At the evGW0@r2SCAN level, Cu2SiS3 (space group Cm) shows a computed widest gap in the density of states around E_F of 1.931 eV and a computed energy separation between the highest filled and lowest empty states of 1.931 eV. As measured, Cu2SiS3 (Cc) has a band gap of 2.56 eV (powder). At the r2SCAN meta-GGA level, a Se(O) center (next to 1 Si) in Ti2HfSiO8 (space group P2) (substituted fraction x = 1/16) shows a computed widest gap in the density of states around E_F of 2.183 eV and a computed energy separation between the highest filled and lowest empty states of 2.183 eV. According to mBEEF, a Cs(Rb) center in VCu2RbS4 (space group Ama2) (substituted fraction x = 1/4) has a computed widest gap in the density of states around E_F of 1.385 eV and a computed energy separation between the highest filled and lowest empty states of 1.385 eV. When undoped VCu2RbS4 (Ama2) is measured, the band gap is 1.45 eV (optical measurement). At the r2SCAN meta-GGA level, a Mn(Si) center in orthorhombic magnesium silicon nitride (space group Pna21) (substituted fraction x = 1/8) (remark: doubtful) shows a computed widest gap in the density of states around E_F of 0.923 eV. When undoped MgSiN2 (wurtzite-type superstructure, orthorhombic, Pna21) is measured, the band gap is 5.6 eV (powder, X-ray absorption and emission spectroscopy). At the DFT (PBEsol) level, a neutral K vacancy (9-fold site) in K3LiIrO4 (space group C2/c) (36-atom cell) shows a computed widest gap in the density of states around E_F of 0.200 eV and a computed energy separation between the highest filled and lowest empty states of 0.000 eV. According to r2SCAN meta-GGA, a S(Se) center in Pb2SeTe (space group Pmm2) (substituted fraction x = 1/8) has a computed widest gap in the density of states around E_F of 0.731 eV and a computed energy separation between the highest filled and lowest empty states of 0.731 eV. When undoped PbSe0.5Te0.5 (alloy, Fm-3m) is measured, the band gap is 0.3 eV (300 K, optical gap). At the HSEsol level, Zn3V2O8 (space group Cmce) shows a computed widest gap in the density of states around E_F of 4.469 eV and a computed energy separation between the highest filled and lowest empty states of 4.469 eV. In experiments on it, the band gap is 2.96 eV (powder, UV-vis absorption edge with integrating sphere). According to HSE06 hybrid DFT, Cd2Hg8S5Se5 (space group Cm) has a computed widest gap in the density of states around E_F of 0.362 eV and a computed energy separation between the highest filled and lowest empty states of 0.362 eV. At the mBJ level, a V(N)⁰ center (site 3 of 4) in Hf3Si3N8 (space group C2) (28-atom simulation cell) shows a computed widest gap in the density of states around E_F of 1.569 eV and a computed energy separation between the highest filled and lowest empty states of 0.928 eV. At the RS-DDH level, a V(F)⁰ center (3-fold site) in cotunnite-type manganese(II) fluoride (24-atom simulation cell) (remark: not the ground state) shows a computed widest gap in the density of states around E_F of 3.146 eV, a computed energy separation between the highest filled and lowest empty states of 2.026 eV, a total magnetic moment per cell of 39 Bohr magnetons and a highest spin magnetic moment among all atomic sites of 4.517 Bohr magnetons. Measurements on undoped MnF2 (rutile, P42/mnm) find a band gap of 9.0 eV. According to HSE06 hybrid DFT, a Be(Mg) center in Hg2MgTe3 (space group Imm2) (substituted fraction x = 1/5) has a computed widest gap in the density of states around E_F of 0.928 eV and a computed energy separation between the highest filled and lowest empty states of 0.928 eV. At the HSE06 hybrid DFT level, As substituting for Sb (site 4 of 4) in Al3PSb2 (space group Pm) (1 in 16) shows a computed widest gap in the density of states around E_F of 1.306 eV and a computed energy separation between the highest filled and lowest empty states of 1.306 eV. At the r2SCAN meta-GGA level, a V(Hf)⁰ center in a sheet of PtHfSe2Te2 (36-atom simulation cell) shows a computed widest gap in the density of states around E_F of 0.399 eV and a computed energy separation between the highest filled and lowest empty states of 0.000 eV. At the DD-PBE0 level, a neutral Sn vacancy in Zn2SnSe4 (space group I-42m) (35-atom cell) shows a computed widest gap in the density of states around E_F of 2.220 eV and a computed energy separation between the highest filled and lowest empty states of 2.220 eV. According to DD-PBE0, Ga6InN7 (space group R3) has a computed widest gap in the density of states around E_F of 2.423 eV and a computed energy separation between the highest filled and lowest empty states of 2.423 eV. According to DFT (PBEsol), a neutral Ge vacancy in Ag2In2GeSe6 (space group Cc) (44-atom cell) has a computed widest gap in the density of states around E_F of 0.215 eV and a computed energy separation between the highest filled and lowest empty states of 0.215 eV. When undoped Ag2In2GeSe6 (Cc) is measured, the optical gap is 1.59 eV (single crystal, 200 K).